According to MACE-MPA-0 (machine-learned potential), Rh7Sn3 (space group C2/m, No. 12) has an enthalpy of formation of -0.3 eV per atom.

According to DFT (LDA), LiSn2Cl5 (space group P1, No. 1) has an effective mass of electrons of 0.65 mₑ.

According to r2SCAN+D3(BJ), C4H8N10O8 (space group P-1, No. 2) (+3% equibiaxial strain in (001)) (remark: doubtful) has an effective mass of electrons of 6.36 mₑ.

According to DFT-r2SCAN, LaPd4Al3 (space group C2/m, No. 12) (+2% equibiaxial strain in (0001)) has a maximum first-shell La–neighbour separation r_max of 3.168 Å and a perpendicular strain ε⊥ along the (0001) normal of -1.837 %.

At the SevenNet-0 (machine-learned potential) level, europium tantalate (EuTaO4) (space group C2/c, No. 15) shows a V/N of 13 A^3/atom.

According to rVV10, C10H10O4Se2 (space group P-1, No. 2) has a calculated bandgap of 2.5 eV.

At the DFT-PBEsol level, Zr3Rh2PdAlIn2 (space group Amm2, No. 38) (-2% equibiaxial strain in (001)) shows a V/N of 18 A^3/atom.

According to DFT-r2SCAN, PtFe6Ni7 (space group P4/mmm, No. 123) has a mean density of states in a window of roughly ±0.4 eV centred on EF of 0.703 states/eV per atom, a degree of spin polarisation around EF of -55.96 % and a maximum local spin moment of 2.930 Bohr magnetons.

At the HSE06+D3 level, yttrium tribromide (YBr3) (space group R-3, No. 148) shows an effective mass of electrons of 1.71 mₑ.

According to PET-OMat-S (machine-learned potential), Cr2Os (space group Fd-3m, No. 227) has a VRH shear modulus G of 121.2 GPa, an isotropic Young's modulus in the Voigt–Reuss–Hill (VRH) scheme of 317.7 GPa, a C11 of 428.3 GPa, a C12 of 205.8 GPa, a C44 of 128.3 GPa and a Poisson's ratio νH in the Hill approximation of 0.311.

At the DFT-r2SCAN level, sodium metathioantimonite (NaSbS2) (space group C2/m, No. 12) (+3% (001) biaxial strain, out-of-plane dimension fixed) shows a calculated bandgap of 0.6 eV. Experimentally, NaSbS2 (C2/c) has an optical gap of 1.73 eV (at room temperature, by diffuse reflectance, on a powder).

According to rev-vdW-DF2, Hf2NbSe3Te3 (space group P3m1, No. 156) has a V/N of 26 A^3/atom.

According to DFT-r2SCAN, Ca2PdGa3Al4 (space group P-4m2) has an enthalpy of formation of -0.5 eV per atom.

According to DFT-HSE06, BeP2 (space group P21/c) has a V/N of 16 A^3/atom.

According to DFT-PBEsol, KCuPS4 (space group I-4) has a theoretical density of 2.526 g/cm3, an average distance from each atom to its closest neighbor of 2.234 Å, a length of lattice vector a of 6.798 Å, a c-axis lattice parameter of 7.450 Å and an avg. NN distance at the K site (4 neighbors) of 3.033 Å.

According to optB88-vdW, Cd4SnSiO8 (space group P2/m, No. 10) (pressure: 3 GPa) has a V/N of 12 A^3/atom.